LaY2 (space group P-6m2) by PET-OMat-S (machine-learned potential) → cell volume per atom 34.4 Å^3/atom
GeSb2Se4 (space group R3m) by DFT (LDA) → cell volume per atom 24.3 Å^3/atom
In2PAs (space group R3m) by DFT-PBEsol → cell volume per atom 26.7 Å^3/atom
ferroelectric LiTaO3 (space group R3c) by DFT-PBEsol → cell volume per atom 10.6 Å^3/atom; vs experimental value: volume = 10.56 Å³/atom (diffraction)
Co5NiCu2 (space group P2/m) by EAM (force field) → cell volume per atom 11.3 Å^3/atom
Bi4AsTe4I (space group C2/m) by DFT-PBE → cell volume per atom 35.8 Å^3/atom
RuGa3 (space group P42/mnm) by PET-OMat-S (machine-learned potential) → cell volume per atom 18.2 Å^3/atom; vs experimental value: volume = 17.56 Å³/atom (diffraction)
HfZrC2 (space group P4/mmm) by DFT-PBEsol → cell volume per atom 12.5 Å^3/atom
Cs2AgInBr2Cl4 (space group I4/mmm) by MACE-MPA-0 (machine-learned potential) → cell volume per atom 32.5 Å^3/atom
TiGeO4 (space group P63mc) by DFT (LDA) → cell volume per atom 22.4 Å^3/atom
CaSiTe3 (space group R3m) by optB88-vdW → cell volume per atom 30.5 Å^3/atom
D022 NbAl3 by DFT-PBEsol → cell volume per atom 15.7 Å^3/atom
BaSr2Ti3O9 (space group P-3m1) by DFT-r2SCAN → cell volume per atom 12.3 Å^3/atom
SnGeO4 (space group I41md) by DFT-PBE → cell volume per atom 11.2 Å^3/atom
GaSe (space group P63/mmc) by PET-MAD-S 1.6 (machine-learned potential) → cell volume per atom 20.7 Å^3/atom; vs experimental value: GaSe (P-6m2): volume = 24.14 Å³/atom (diffraction)
In4Te2SeS (space group Cm) by MACE-MPA-0+D3(BJ) (machine-learned potential) → cell volume per atom 31.8 Å^3/atom
D023 ZrAl3 by DFT-PBE → cell volume per atom 17.5 Å^3/atom; vs experimental value: volume = 17.34 Å³/atom (diffraction)
CuPt-ordered InGaSb2 by DFT-PBEsol → cell volume per atom 31.4 Å^3/atom
Cs2PdCl4 (space group P4/mmm) by DFT-PBEsol → cell volume per atom 35.9 Å^3/atom; vs experimental value: volume = 36.76 Å³/atom (diffraction)
bcc Ta by SevenNet-0 (machine-learned potential) → cell volume per atom 18.3 Å^3/atom; vs experimental value: volume = 18.01 Å³/atom (diffraction)
FeNi3ZnAl3 (space group P4mm) by SevenNet-0 (machine-learned potential) → cell volume per atom 12.0 Å^3/atom
Sr2SeS (space group P4/mmm) by DFT-PBEsol → cell volume per atom 28.3 Å^3/atom
SnPt2S6 (space group P-31m) by r2SCAN+D3(BJ) → cell volume per atom 20.8 Å^3/atom
VOCl (space group Pmmn) by DFT (LDA) → cell volume per atom 15.1 Å^3/atom; vs experimental value: volume = 16.44 Å³/atom (diffraction)
alpha-cristobalite GeO2 by MACE-MPA-0 (machine-learned potential) → cell volume per atom 16.1 Å^3/atom; vs experimental value: GeO2 (P42/mnm): volume = 9.26 Å³/atom (diffraction)
L12 TiCo3 (space group Pm-3m) by PET-OMat-S (machine-learned potential) → cell volume per atom 11.4 Å^3/atom; vs experimental value: volume = 11.38 Å³/atom (diffraction)
Bi2Te2Se (space group P2/m) by MACE-MPA-0+D3(BJ) (machine-learned potential) → cell volume per atom 32.3 Å^3/atom
HfZrO4 (space group Pc) by SevenNet-l3i5+D3(BJ) (machine-learned potential) → cell volume per atom 11.4 Å^3/atom
Li2ZrF6 (space group P-31m) by DFT-PBEsol → cell volume per atom 11.0 Å^3/atom; vs experimental value: volume = 11.09 Å³/atom (diffraction)
TiSSe (space group R3m) by PBE+D3(BJ) → cell volume per atom 19.5 Å^3/atom
Si2CGe (space group R3m) by SevenNet-l3i5 (machine-learned potential) → cell volume per atom 15.1 Å^3/atom
H4FeMnO4 (space group P2/m) by rVV10 (remark: not the ground state) → cell volume per atom 8.8 Å^3/atom